Simulation summary

beta-Sn, +0.8% biaxial strain in the (001) plane / r2SCAN / volume 27.8 Å³/atom [experimental value: unstrained Sn (I41/amd): volume = 27.06 Å³/atom (298 K, diffraction)]
B11 ZrAg (space group P4/nmm), at 9 GPa / PBEsol / volume 18.2 Å³/atom [experimental value: ZrAg (P4/nmm) at ambient pressure: volume = 19.85 Å³/atom (diffraction)]
B2 AuZn (space group Pm-3m) / PBE / volume 16.2 Å³/atom [experimental value: volume = 15.48 Å³/atom (diffraction)]
cubic Sr$_{3}$SnTe$_{4}$ (space group Pm-3m) / PET-OMAD-S (machine-learned potential) / volume 34.8 Å³/atom
w-BAs / PET-OMat-S (machine-learned potential) / volume 14.0 Å³/atom [experimental value: BAs (F-43m): volume = 13.63 Å³/atom (diffraction)]
L10 TiAl, at 2 GPa / PBEsol / volume 15.5 Å³/atom
cubic La$_{4}$Sb$_{3}$P (space group Pm-3m) / PBEsol / volume 31.9 Å³/atom
B1 YSe / PBEsol / volume 23.0 Å³/atom [experimental value: volume = 23.19 Å³/atom (diffraction)]
rhombohedral Sc$_{2}$InGaN$_{4}$ (space group R-3m) / PBEsol / volume 11.1 Å³/atom
Ag (space group Fm-3m) / PBE / volume 17.6 Å³/atom [experimental value: volume = 17.05 Å³/atom (293 K, diffraction)]
rhombohedral Ca$_{2}$AsI (space group R-3m) / PBEsol+D3 / volume 28.8 Å³/atom [experimental value: volume = 31.10 Å³/atom (diffraction)]
tetragonal InGaN$_{2}$ (space group P-4m2), +2% biaxial strain in the (110) plane / PBEsol / volume 13.5 Å³/atom
α-Zr$_{2}$N$_{2}$S, -1.5% biaxial strain in the (0001) plane / PBEsol / volume 14.0 Å³/atom [experimental value: unstrained Zr2N2S (P-3m1): volume = 14.43 Å³/atom (diffraction)]
wurtzite GaN (space group P63mc), at 8 GPa / PET-MAD-S 1.6 (machine-learned potential) / volume 10.9 Å³/atom [experimental value: GaN (P63mc) at ambient pressure: volume = 11.52 Å³/atom (diffraction)]
Mg2Si (space group Fm-3m), +1.2% uniaxial strain along [111] / PET-OMat-S (machine-learned potential) / volume 21.6 Å³/atom [experimental value: unstrained Mg2Si (Fm-3m): volume = 21.34 Å³/atom (diffraction)]
galena (PbS) / r2SCAN / volume 26.7 Å³/atom [experimental value: volume = 25.91 Å³/atom (150 K, diffraction)]
zinc-blende GaAs (space group F-43m), +3% biaxial strain in the (001) plane / PBEsol / volume 23.4 Å³/atom [experimental value: unstrained GaAs (F-43m): volume = 22.59 Å³/atom (diffraction)]
B2 ScCu (space group Pm-3m) / SCAN / volume 16.8 Å³/atom [experimental value: volume = 17.26 Å³/atom (diffraction)]
C15 CaNi$_{2}$ / PBEsol / volume 14.7 Å³/atom
Mg6CdIn (space group P-6m2) / r2SCAN / volume 21.7 Å³/atom
Ca2Si (space group Fm-3m) / PET-OMAD-S (machine-learned potential) / volume 29.6 Å³/atom
wurtzite AlN / PBE / volume 10.6 Å³/atom [experimental value: volume = 10.43 Å³/atom (diffraction)]
trigonal ZnH$_{2}$O$_{2}$ (space group P-3m1) / r²SCAN+D3(BJ) / volume 7.9 Å³/atom [experimental value: ZnH2O2 (P212121): volume = 10.65 Å³/atom (50 K, diffraction)]
wurtzite ZnTe (space group P63mc), -3.6% biaxial strain in the (0001) plane / AM05 / volume 26.8 Å³/atom [experimental value: unstrained ZnTe (P63mc): volume = 27.59 Å³/atom (diffraction)]